Calculated properties

| Compound | Symmetry | System | Functional | Remark | Result | expt. |
|---|---|---|---|---|---|---|
| TaTi6SiC4 | P-6m2 | Sc on the Ta site (Sc_Ta), 1 of 4 replaced | HSE06 | - | DOS near EF (about ±0.4 eV) 0.336 states/eV per atom | - |
| Nb4N5 | I4/m | (100) surface, t_film = 10.2 Å | r2SCAN | - | specific surface energy 1.9 J/m2 | - |
| CdCu2SiS2Te2 | Fmm2 | (110) surface, t_film = 5.8 Å | HSEsol | - | VBM depth below vacuum 6.3 eV | - |
| Pd9Cr2Sb | P4/mmm | - | HSE06 | - | DOS near EF (about ±0.4 eV) 0.493 states/eV per atom; spin polarization P close to the Fermi level 11.56 %; maximum local spin moment 3.561 Bohr magnetons | - |
| Na2CaP2O7 | P-1 | Sb substituting for P (site 2 of 2), 1 in 8 | HSE06 | - | calculated largest energy gap near the Fermi level 5.568 eV; calculated energy gap between occupied and unoccupied states 5.568 eV | - |
| AlMo4Nb2Ti | R-3m | (10-10) surface, t_film = 3.9 Å | HSE06 | - | calculated band gap 0.0 eV | - |
| Pd6Fe2V | Fmmm | (001) surface, t_film = 11.5 Å | PBEsol | doubtful | net magnetization 0.6 μB per atom | - |
| Zn2Sr3Ba | P4mm | (110) surface, t_film = 11.1 Å | HSE06 | doubtful: it includes the strain energy of another functional's geometry | specific surface energy 0.4 J/m2 | - |
| CuLi4NCl2 | Immm | (100) surface, t_film = 7.2 Å | PBEsol | - | specific surface energy 0.9 J/m2 | - |
| hexagonal digallium trisulfide | - | - | r²SCAN+SOC | - | formation energy from the elements -0.8 eV per atom | Ga2S3 (Cc): formation enthalpy -516 kJ/mol, or -1.07 eV/atom (298 K, thermochemical tables) |
| MoHfO4 | I41/amd | - | HSE06 | - | unit-cell parameter a 4.979 Å; lattice parameter c 9.960 Å; ρ 9.104 g/cc; mean NN distance 2.145 Å; shortest interatomic distance d_min 2.139 Å | - |
| HfZrTi2Si8 | Pm | Ag substituting for Ti (site 1 of 2), 1 in 4 | r2SCAN | - | DOS near EF (about ±0.4 eV) 0.253 states/eV per atom | - |